Simulation summary

At the WC level, a substitutional iron impurity at the platinum site (site 3 of 5) in tetragonal Rh3Pt12Cu in P4/mmm, tetragonal (dopant: Fe, 8.33%) shows a density of states within about 0.4 eV of the Fermi energy of 1.280 states/eV per atom, an electron spin polarization in an energy window around EF of -1.09 %, a total spin magnetic moment of the cell of 4.216 Bohr magnetons and a largest single-site spin moment (m_max) of 3.030 Bohr magnetons.
At the PBEsol level, a neutral tin-on-gold antisite defect (12-fold site) in tetragonal Au7GaSn2Sb2 in I4/mmm, tetragonal (supercell size: 24 atoms) shows a density of states within about 0.4 eV of the Fermi energy of 0.468 states/eV per atom.
According to SOGGA, a neutral copper-site vacancy (next to 12 Cu) in tetragonal AgCu9 in P4/m, tetragonal (supercell size: 30 atoms) has a density of states within about 0.4 eV of the Fermi energy of 0.296 states/eV per atom.
At the HSE06+D3(BJ) level, Nb substituting for Ta in TaWS2Te2 in P-6m2 (11.1% Nb) (remark: doubtful: the cells may differ in a second way, such as a distortion that only some of them made, so their differences needn't come from the stated change) shows a density of states within about 0.4 eV of the Fermi energy of 0.460 states/eV per atom.
At the TPSS level, W substituting for Ni in V3Ni in Pm-3n (1 in 8) shows a density of states within about 0.4 eV of the Fermi energy of 1.227 states/eV per atom.
At the HSEsol level, a substitutional indium impurity at the aluminum site in trigonal Zr3CuAl3Si2 in P31m, trigonal (site fraction 1/9) shows a density of states within about 0.4 eV of the Fermi energy of 0.280 states/eV per atom.
According to HSE06, a neutral Se vacancy (next to 3 Cu and 1 Ti) in TiCu6GeSe8 in I-4m2 (32-atom cell) has a density of states within about 0.4 eV of the Fermi energy of 0.360 states/eV per atom.
At the PBEsol level, Sc2V2Ge2N in I4/mmm shows a density of states within about 0.4 eV of the Fermi energy of 0.762 states/eV per atom.
According to r2SCAN-L, tetragonal NbNiSi2 in P4/nmm, tetragonal has a density of states within about 0.4 eV of the Fermi energy of 0.510 states/eV per atom, an electron spin polarization in an energy window around EF of -11.66 % and a largest single-site spin moment (m_max) of 0.343 Bohr magnetons.
At the OFR2 level, a substitutional tin impurity at the manganese site in L12 MnNi3 in Pm-3m, cubic (dopant: Sn, 25%) shows a density of states within about 0.4 eV of the Fermi energy of 0.825 states/eV per atom, an electron spin polarization in an energy window around EF of -14.54 %, a total spin magnetic moment of the cell of 16 Bohr magnetons and a largest single-site spin moment (m_max) of 3.427 Bohr magnetons.
At the r²SCAN level, orthorhombic Ta2Ru5As in Pbam, orthorhombic shows a density of states within about 0.4 eV of the Fermi energy of 0.443 states/eV per atom.
At the MS-B86bl level, a neutral La vacancy in La2Ni2Sn in P4/mbm (30-atom cell) shows a density of states within about 0.4 eV of the Fermi energy of 0.723 states/eV per atom.
At the PBEsol level, orthorhombic YFe6Ga6 in Immm, orthorhombic shows a density of states within about 0.4 eV of the Fermi energy of 0.581 states/eV per atom, an electron spin polarization in an energy window around EF of -26.67 % and a largest single-site spin moment (m_max) of 1.897 Bohr magnetons. As measured, YFe6Ga6 (alloy, I4/mmm) has an ordered moment of 1.68 μB (for Fe, 15 K, neutron powder diffraction).
At the optPBE-vdW level, a substitutional silver impurity at the copper site (site 1 of 3) in orthorhombic Au3Cu5 in Cmmm, orthorhombic (site fraction 1/20) shows a density of states within about 0.4 eV of the Fermi energy of 0.284 states/eV per atom.
According to PBEsol, a substitutional palladium impurity at the ruthenium site in orthorhombic CaRu2Ga3 in Cmcm, orthorhombic (site fraction 1/8) has a density of states within about 0.4 eV of the Fermi energy of 0.544 states/eV per atom.
At the HSE06 level, B substituting for C (site 1 of 3) in Y4C5 in Pbam (1 in 20) (remark: doubtful: the cells may differ in a second way, such as a distortion that only some of them made, so their differences needn't come from the stated change) shows a density of states within about 0.4 eV of the Fermi energy of 0.262 states/eV per atom.
According to r2SCAN+SOC, tetragonal NpSi3 in P4/mmm, tetragonal has a density of states within about 0.4 eV of the Fermi energy of 0.680 states/eV per atom, a largest single-site spin moment (m_max) of 2.651 Bohr magnetons and a highest atom-resolved orbital moment mL in absolute value of 1.310 Bohr magnetons.
According to HSE12, a neutral silicon-site vacancy (site 3 of 4) in monoclinic Ge7Si4C in Cm, monoclinic (supercell size: 36 atoms) has a density of states within about 0.4 eV of the Fermi energy of 0.096 states/eV per atom.
At the r²SCAN level, tetragonal TbNiBC in P4/nmm, tetragonal shows a density of states within about 0.4 eV of the Fermi energy of 0.537 states/eV per atom, an electron spin polarization in an energy window around EF of -56.84 % and a largest single-site spin moment (m_max) of 5.951 Bohr magnetons.
According to rev-vdW-DF2, a substitutional bismuth impurity at the tungsten site (site 2 of 2) in trigonal NbW2SnS8 in P3m1, trigonal (site fraction 1/6) has a density of states within about 0.4 eV of the Fermi energy of 0.338 states/eV per atom.
According to HSE06, Au substituting for Cu in CuIn5 in I4/mcm (1 in 4) has a density of states within about 0.4 eV of the Fermi energy of 0.326 states/eV per atom.
At the HSE06 level, cubic NiSeS in P213, cubic shows a density of states within about 0.4 eV of the Fermi energy of 0.525 states/eV per atom.
At the vdW-DF-C09 level, a neutral copper-on-lanthanum antisite defect in tetragonal LaCu4AsP2 in P4/nmm, tetragonal (supercell size: 32 atoms) shows a density of states within about 0.4 eV of the Fermi energy of 0.247 states/eV per atom.
At the r²SCAN level, a substitutional aluminum impurity at the zinc site (6-fold site) in rhombohedral Cu2ZnO4 in R3m, rhombohedral (site fraction 1/4) shows a density of states within about 0.4 eV of the Fermi energy of 0.744 states/eV per atom.
According to PBEsol, Ni3Au4 in I4/mmm has a density of states within about 0.4 eV of the Fermi energy of 1.157 states/eV per atom, an electron spin polarization in an energy window around EF of -26.76 % and a largest single-site spin moment (m_max) of 0.505 Bohr magnetons.
At the PBEsol level, a substitutional carbon impurity at the nitrogen site (next to 1 Ti and 5 Zr) in triclinic Zr3TiN4 in P-1, triclinic (site fraction 1/16) shows a density of states within about 0.4 eV of the Fermi energy of 0.364 states/eV per atom.
At the optB88-vdW level, HfZr3N4 in C2/m shows a density of states within about 0.4 eV of the Fermi energy of 0.319 states/eV per atom.
At the PBEsol level, Pd substituting for Ag in PtAgCu2 in P4/mmm (1 in 8) shows a density of states within about 0.4 eV of the Fermi energy of 0.457 states/eV per atom.
At the r²SCAN level, a substitutional gallium impurity at the cobalt site (site 1 of 3) in monoclinic FeCo3B4 in Pm, monoclinic (site fraction 1/12) shows a density of states within about 0.4 eV of the Fermi energy of 0.386 states/eV per atom, an electron spin polarization in an energy window around EF of -11.62 %, a total spin magnetic moment of the cell of 3.304 Bohr magnetons and a largest single-site spin moment (m_max) of 1.630 Bohr magnetons.
At the MS0 level, a neutral oxygen-site vacancy (next to 1 Ir and 1 W) in orthorhombic IrWO5 in Amm2, orthorhombic (supercell size: 28 atoms) shows a density of states within about 0.4 eV of the Fermi energy of 0.299 states/eV per atom.
At the PBEsol level, a two-dimensional (2D) nanosheet of tantalum(IV) sulfide (TaS2) shows a density of states within about 0.4 eV of the Fermi energy of 0.451 states/eV per atom.
According to PBEsol, a substitutional iron impurity at the titanium site in B2 TiRu in Pm-3m, cubic (site fraction 1/16) has a density of states within about 0.4 eV of the Fermi energy of 0.353 states/eV per atom, an electron spin polarization in an energy window around EF of 1.71 %, a total spin magnetic moment of the cell of 4.311 Bohr magnetons and a largest single-site spin moment (m_max) of 3.158 Bohr magnetons.